formula & symmetry & system & method & remark & electron affinity [eV] & lab value \\
\hline
YAlO3 & - & (11-20) film, about 11 Å thick (on the ordered crystal's own axes), with Se for the outermost O & GGA-PBE & - & 4.23 & - \\
ordered Hf$_{0.5}$Zr$_{0.5}$O$_{2}$ (0 1 0) surface & P2$_{1}$/m, no. 11 & 3.6 Å thick layer & GGA-PBE & - & 2.52 & - \\
anatase-type zirconia (1 1 0) surface & - & 4.2 Å thick layer & GGA-PBEsol & - & 2.54 & ZrO2 (phase not stated): electron affinity = 2.5 eV \\
2H-silicon carbide (10$\bar{1}$0) surface & - & 8.0 Å film with H-terminated surfaces & PBEsol+D3(BJ) & - & 2.11 & - \\
Sb2SSeTe & - & neutral Te vacancy (3-fold site) in a sheet, 20-atom cell & GGA-PBEsol & doubtful & 4.58 & - \\
lanthanum tantalate (LaTaO$_{4}$) & P2/c, no. 13 & (0 1 0) surface plane, 5.7 Å thick layer & r²SCAN & - & 2.20 & - \\
ordered Hf$_{0.5}$Zr$_{0.5}$Se$_{2}$ & C2/m, no. 12 & two-dimensional (2D) nanosheet, 1L nanosheet & DFT-LDA & - & 5.38 & - \\
HgPbSTe (11$\bar{2}$0) surface & R3m, no. 160 & 4.8 Å thick layer & GGA-PBEsol & - & 3.49 & - \\
ordered W$_{0.5}$Mo$_{0.5}$S$_{2}$ & - & two-dimensional (2D) nanosheet & r²SCAN & - & 4.20 & - \\
GeSb$_{2}$Se$_{4}$ & - & two-dimensional (2D) nanosheet & rev-vdW-DF2 & doubtful & 4.96 & - \\
ordered Cd$_{0.5}$Zn$_{0.5}$Te (11$\bar{2}$0) surface & R3m, no. 160 & 4.5 Å thick layer & GGA-PBE & - & 3.34 & - \\
orpiment (arsenic trisulfide) & - & two-dimensional (2D) nanosheet, layer count 2 & HSE06@PBE & - & 3.48 & - \\
PbCdSTe & R3m & (11-20) surface, 6.4 Å film & RPBE & - & 3.08 & - \\
GeSi$_{2}$N$_{4}$ (0 1 0) surface & P2$_{1}$/m, no. 11 & 7.4 Å thick layer & PBE+D3 & - & 4.81 & - \\
rubidium oxide (Rb$_{2}$O) & R$\bar{3}$m, no. 166 & (10$\bar{1}$1) surface plane, 7.3 Å thick layer & GGA-PBEsol & - & 1.36 & - \\
zinc telluride (ZnTe) & F$\bar{4}$3m, no. 216 & (1 1 0) surface plane, 10.9 Å thick layer & PBE+D3(BJ) & - & 3.41 & ZnTe (zincblende, F-43m): electron affinity = 3.53 eV (300 K) \\
beta-gallium oxide (1 0 0) surface & - & 17.9 Å thick layer & PBE0@PBE & - & 4.07 & electron affinity = 4 eV (single crystal, (100) face, photoemission spectroscopy) \\
InGaAsSb (11$\bar{2}$0) surface & R3m, no. 160 & 4.4 Å thick layer & GGA-PBE & - & 3.75 & - \\
chromium tantalate (CrTaO$_{4}$) & Cmmm, no. 65 & (0 1 0) surface plane, 6.6 Å thick layer & GGA-PBEsol & - & 4.50 & - \\
GaAlNAs (11$\bar{2}$0) surface & P3m1, no. 156 & 5.4 Å thick layer & GGA-PBE & - & 4.64 & - \\
ordered AlP$_{0.5}$As$_{0.5}$ (11$\bar{2}$0) surface & R3m, no. 160 & 3.9 Å thick layer & HSEsol & - & 3.53 & - \\
Sn$_{3}$SSe$_{5}$ & Cm, no. 8 & two-dimensional (2D) nanosheet, layer count 2 & r²SCAN+rVV10 & doubtful & 5.23 & - \\
gallium antimonide (GaSb) & - & (110) thin film, film thickness ~11 Å & GGA-PBE & - & 4.06 & - \\
β-silicon nitride (0001) surface & P6$_{3}$/m, no. 176 & 4.4 Å thick layer & GGA-PBEsol & - & 4.60 & Si3N4 (amorphous): electron affinity = 2.1 eV \\